DFT (r2SCAN) gives quicksilver (P6/mmm, hexagonal) ([0001] axis strained uniaxially by +0.8%) a lattice constant a of 5.436 Å, a c lattice constant of 3.228 Å, a ρ_calc of 12.10 g/cm^3, a mean NN distance of 3.168 Å, a smallest first-neighbour distance of mercury of 3.138 Å and a longest Hg–X distance (X = first-shell neighbor) of 3.529 Å. Measurements on unstrained Hg (solid, R-3m) find a density of 14.2 g/cm³ (solid, below melting point).
DFT (LDA) predicts that a two-dimensional (2D) nanosheet of Ti4S4Te3Se has a lattice constant a of 6.874 Å, a mean NN distance of 2.473 Å, a thickness excluding van der Waals radii of 3.201 Å, a smallest first-neighbour distance of selenium of 2.534 Å and a longest Se–X distance (X = first-shell neighbor) of 2.534 Å.
PBE+U predicts that TlMnTiF7 (Cmcm) has a lattice constant a of 6.557 Å, a b-axis length of 10.95 Å and a c lattice constant of 8.169 Å.
rev-vdW-DF2 gives ordered W0.25Mo0.75Te2 (Imm2, orthorhombic) ([100] axis strained uniaxially by -2.25%) a lattice constant a of 3.456 Å, a b-axis length of 28.27 Å, a c lattice constant of 6.148 Å, a ρ_calc of 8.255 g/cm^3, a mean NN distance of 2.721 Å and a smallest first-neighbour distance of molybdenum of 2.720 Å.
DFT-PBE predicts that NbZrCN (R3m, rhombohedral) (at p = 5 GPa) has a lattice constant a of 3.193 Å, a c lattice constant of 15.72 Å, a ρ_calc of 7.544 g/cm^3, a mean NN distance of 2.238 Å, a smallest first-neighbour distance of nitrogen of 2.263 Å and a longest N–X distance (X = first-shell neighbor) of 2.303 Å.
PBE+U gives EuCrSi3 (P63mc) a lattice constant a of 6.010 Å and a c lattice constant of 5.544 Å.
DFT-PBEsol predicts that W2MoSi6 (C222, orthorhombic) (+0.5% (100) biaxial strain) has a lattice constant a of 4.564 Å, a b-axis length of 7.973 Å, a c lattice constant of 6.627 Å, a ρ_calc of 8.706 g/cm^3, a mean NN distance of 2.565 Å and a smallest first-neighbour distance of molybdenum of 2.573 Å.
DFT-PBE gives TaO2F (P4/mmm) a lattice constant a of 3.887 Å, a c lattice constant of 4.109 Å, a ρ_calc of 6.203 g/cm^3, a mean NN distance of 1.971 Å, a smallest first-neighbour distance of fluorine of 2.054 Å and a longest F–X distance (X = first-shell neighbor) of 2.054 Å.
DFT-PBE predicts that ScMn2Al9 (P6/mmm, hexagonal) has a lattice constant a of 8.591 Å and a c lattice constant of 2.969 Å.
DFT-PBE predicts that Ta3Ru2Rh2Co5 (Pmm2, orthorhombic) (-3% (001) biaxial strain) has a lattice constant a of 3.651 Å, a b-axis length of 3.657 Å, a c lattice constant of 11.61 Å, a ρ_calc of 13.34 g/cm^3, a mean NN distance of 2.584 Å and a smallest first-neighbour distance of rhodium of 2.584 Å.
DFT (r2SCAN) gives AgAl (Cmmm, orthorhombic) a lattice constant a of 2.884 Å, a b-axis length of 5.046 Å, a c lattice constant of 4.601 Å, a ρ_calc of 6.687 g/cm^3, a mean NN distance of 2.715 Å and a smallest separation between any silver atom and another atom of 2.715 Å.
DFT (r2SCAN) predicts that Y4AsO4Cl (P2/m) (-0.5% uniaxial strain along [010]) has a lattice constant a of 6.618 Å, a b-axis length of 3.820 Å, a c lattice constant of 6.790 Å, a ρ_calc of 5.127 g/cm^3, a mean NN distance of 2.377 Å and a smallest first-neighbour distance of yttrium of 2.227 Å.
DFT-PBE predicts that CdZnSSe (P3m1, trigonal) (-1.2% (0001) biaxial strain) has a lattice constant a of 4.070 Å, a c lattice constant of 6.816 Å, a ρ_calc of 4.904 g/cm^3, a mean NN distance of 2.433 Å, a smallest first-neighbour distance of sulfur of 2.349 Å and a longest S–X distance (X = first-shell neighbor) of 2.538 Å.
PBE+D3(BJ) gives NbMo3S8 (Imm2, orthorhombic) (+1.6% (010) biaxial strain) a lattice constant a of 3.243 Å, a b-axis length of 23.75 Å, a c lattice constant of 5.620 Å, a ρ_calc of 4.890 g/cm^3, a mean NN distance of 2.419 Å and a smallest first-neighbour distance of niobium of 2.445 Å.
DFT-PBE predicts that ZrNbC2 (R-3m, rhombohedral) has a lattice constant a of 3.235 Å, a c lattice constant of 15.92 Å, a ρ_calc of 7.186 g/cm^3, a mean NN distance of 2.274 Å, a smallest first-neighbour distance of carbon of 2.256 Å and a longest C–X distance (X = first-shell neighbor) of 2.327 Å.
DFT-PBEsol gives a two-dimensional (2D) nanosheet of BiSbSe3 a lattice constant a of 4.049 Å, a mean NN distance of 2.844 Å and a thickness excluding van der Waals radii of 6.916 Å.
DFT-PBE predicts that TiTaCSi (R3m) has a lattice constant a of 3.078 Å, a c lattice constant of 19.96 Å, a ρ_calc of 8.177 g/cm^3, a mean NN distance of 2.292 Å, a smallest first-neighbour distance of silicon of 2.766 Å and a longest Si–X distance (X = first-shell neighbor) of 3.078 Å.
DFT-PBEsol gives SrFe2ZrO6 (P4/mmm, tetragonal) (at p = 16 GPa) a lattice constant a of 3.616 Å, a c lattice constant of 7.278 Å, a ρ_calc of 6.745 g/cm^3, a mean NN distance of 1.950 Å, a smallest first-neighbour distance of zirconium of 2.373 Å and a longest Zr–X distance (X = first-shell neighbor) of 2.557 Å.
DFT (r2SCAN) predicts that ordered Hf0.5Zr0.5O2 (Pc, monoclinic) (-1% (001) biaxial strain) has a lattice constant a of 4.993 Å, a b-axis length of 5.201 Å, a c lattice constant of 5.101 Å, a ρ_calc of 8.368 g/cm^3, a mean NN distance of 2.054 Å and a smallest first-neighbour distance of oxygen of 2.015 Å.
r2SCAN+D3(BJ) predicts that AgNS2 (Imm2, orthorhombic) (at p = 8 GPa) has a lattice constant a of 2.671 Å, a b-axis length of 8.567 Å, a c lattice constant of 5.205 Å, a ρ_calc of 5.186 g/cm^3, a mean NN distance of 1.765 Å and a smallest first-neighbour distance of silver of 2.114 Å.
DFT-PBEsol gives zinc-blende ZnS (F-43m, cubic) ([111] axis strained uniaxially by +2.4%) a lattice constant a of 5.382 Å, a ρ_calc of 4.154 g/cm^3, a mean NN distance of 2.326 Å, a smallest first-neighbour distance of zinc of 2.326 Å, a longest Zn–X distance (X = first-shell neighbor) of 2.344 Å and an average strain perpendicular to the loading direction of -0.562 %. In the lab, unstrained ZnS (cubic (-43m), F-43m) shows a density of 4.087 g/cm³ (single crystal). In the lab, unstrained ZnS (sphalerite (zinc blende), F-43m) shows a = 5.409 Å.
rev-vdW-DF2 predicts that WZrS3Se (P3m1, trigonal) has a lattice constant a of 3.473 Å, a c lattice constant of 11.95 Å, a ρ_calc of 5.991 g/cm^3, a mean NN distance of 2.516 Å, a smallest first-neighbour distance of tungsten of 2.449 Å and a longest W–X distance (X = first-shell neighbor) of 2.592 Å.
DFT (r2SCAN) predicts that CaGa2 (P63/mmc, hexagonal) has a lattice constant a of 4.443 Å, a c lattice constant of 7.366 Å, a ρ_calc of 4.735 g/cm^3, a mean NN distance of 2.757 Å, a smallest first-neighbour distance of gallium of 2.644 Å and a longest Ga–X distance (X = first-shell neighbor) of 3.354 Å. Experiment gives it a = 4.471, c = 7.392 Å (Guinier powder XRD).
DFT-PBEsol gives stannite Cu2MnSnS4 (I-42m) a lattice constant a of 5.418 Å, a c lattice constant of 10.69 Å, a ρ_calc of 4.542 g/cm^3, a mean NN distance of 2.306 Å, a smallest first-neighbour distance of sulfur of 2.274 Å and a longest S–X distance (X = first-shell neighbor) of 2.455 Å. Experiment gives it a = 5.518, c = 10.807 Å (polycrystal) and a density of 4.343 g/cm³ (tetragonal, X-ray density).
PBE+U predicts that Eu2CoB10 (Pbam, orthorhombic) has a lattice constant a of 5.668 Å, a b-axis length of 11.28 Å and a c lattice constant of 4.213 Å.
DFT-PBEsol gives TiSiC2 (P3m1, trigonal) (+0.8% (0001) biaxial strain) a lattice constant a of 3.229 Å, a c lattice constant of 20.67 Å, a ρ_calc of 3.559 g/cm^3, a mean NN distance of 1.924 Å, a smallest first-neighbour distance of titanium of 1.973 Å and a longest Ti–X distance (X = first-shell neighbor) of 2.090 Å.
DFT (r2SCAN) predicts that ZnGaAlO4 (Imma, orthorhombic) has a lattice constant a of 5.760 Å, a b-axis length of 5.835 Å, a c lattice constant of 8.219 Å, a ρ_calc of 5.436 g/cm^3 and a mean NN distance of 1.932 Å.
DFT-PBE predicts that Ga3Al3Sb3Bi2As (Cm, monoclinic) (at p = 4.5 GPa) has a lattice constant a of 7.393 Å, a b-axis length of 12.81 Å, a c lattice constant of 7.389 Å, a ρ_calc of 5.775 g/cm^3, a mean NN distance of 2.555 Å and a smallest first-neighbour distance of aluminum of 2.439 Å.
DFT-PBE predicts that HfZr2TaN4 (P3m1, trigonal) has a lattice constant a of 3.120 Å, a c lattice constant of 22.07 Å, a ρ_calc of 10.67 g/cm^3, a mean NN distance of 2.249 Å, a smallest first-neighbour distance of nitrogen of 2.225 Å and a longest N–X distance (X = first-shell neighbor) of 2.330 Å.
PBE+U gives EuVGe3 (P63/mmc, hexagonal) a lattice constant a of 6.278 Å and a c lattice constant of 5.727 Å.
DFT (r2SCAN) gives In2AlAs2Sb (P3m1) (at 2 GPa) a lattice constant a of 4.269 Å, a c lattice constant of 10.56 Å, a ρ_calc of 5.264 g/cm^3, a mean NN distance of 2.592 Å, a smallest first-neighbour distance of indium of 2.599 Å and a longest In–X distance (X = first-shell neighbor) of 2.717 Å.
DFT (r2SCAN) gives Al6N5P (Cm, monoclinic) a lattice constant a of 16.91 Å, a b-axis length of 3.215 Å, a c lattice constant of 5.166 Å, a ρ_calc of 3.109 g/cm^3, a mean NN distance of 1.920 Å and a lattice parameter β (conventional cell) of 90.38 °.